First-principles data

We ran PBE0, of the electrons alone, at long wavelengths on thallium copper protactinium fluoride (Tl11CuPa4F32) in Cm and found that its index of refraction (n) is 1.647 and its birefringence is 0.027. We ran r²SCAN, of the electrons alone, at long wavelengths on Cd14SnSe16 in Cm and found that its index of refraction (n) is 2.598 and its birefringence is 0.007. When TaBO4 in I41/amd is calculated with HSE06, of the electrons alone, at long wavelengths, the index of refraction (n) is 2.113 and the birefringence is 0.021. When 2H-WS2 in P63/mmc is calculated with r²SCAN, of the electrons alone, at long wavelengths, the index of refraction (n) is 3.264 and the birefringence is 1.310. In the lab, WS2 (P63/mmc) shows a refractive index of 2.44 (layered, uniaxial, at 1550 nm, along c, spectroscopic ellipsometry) and a size of the birefringence of 1.31 (roughly, optically negative, for light of 1,550 nm, by spectroscopic ellipsometry, on exfoliated multilayer flakes). We ran HSEsol, of the electrons alone, at long wavelengths on Pt4LiCs7Br8Cl16 in Cmm2 and found that its index of refraction (n) is 1.770 and its birefringence is 0.087. We ran r²SCAN, of the electrons alone, at long wavelengths on TiGa4InSc3ZnO15 in C2 and found that its index of refraction (n) is 2.007 and its birefringence is 0.108. We ran HSE06, on the structure from r²SCAN+U, of the electrons alone, at long wavelengths on TaNiLaCaO6 in Pc and found that its index of refraction (n) is 2.080 and its birefringence is 0.020. We ran HSE06, of the electrons alone, at long wavelengths on Hf2B2O7 in Pnma and found that its index of refraction (n) is 1.930 and its birefringence is 0.039. When calcium ferrite-type Al2MgO4 in Pnma is calculated with HSEsol, of the electrons alone, at long wavelengths, the index of refraction (n) is 1.751 and the birefringence is 0.011. When Al2MgO4 (Fd-3m) is measured, the refractive index is 1.714 (at 589 nm). When bixbyite Al2O3 in Ia-3 is calculated with HSE06, of the electrons alone, at long wavelengths, the index of refraction (n) is 1.734 and the birefringence is 0.000. Experimentally, Al2O3 (corundum, R-3c) has a size of the birefringence of 0.008 (ruby and sapphire varieties). Experimentally, Al2O3 (sapphire, R-3c) has a refractive index of 1.77 (visible). We ran HSE06, of the electrons alone, at long wavelengths on Gd2TiO5 in Pnma and found that its index of refraction (n) is 1.993 and its birefringence is 0.021. When calcite-type AlBO3 is calculated with HSE06, of the electrons alone, at long wavelengths, the index of refraction (n) is 1.734 and the birefringence is 0.073.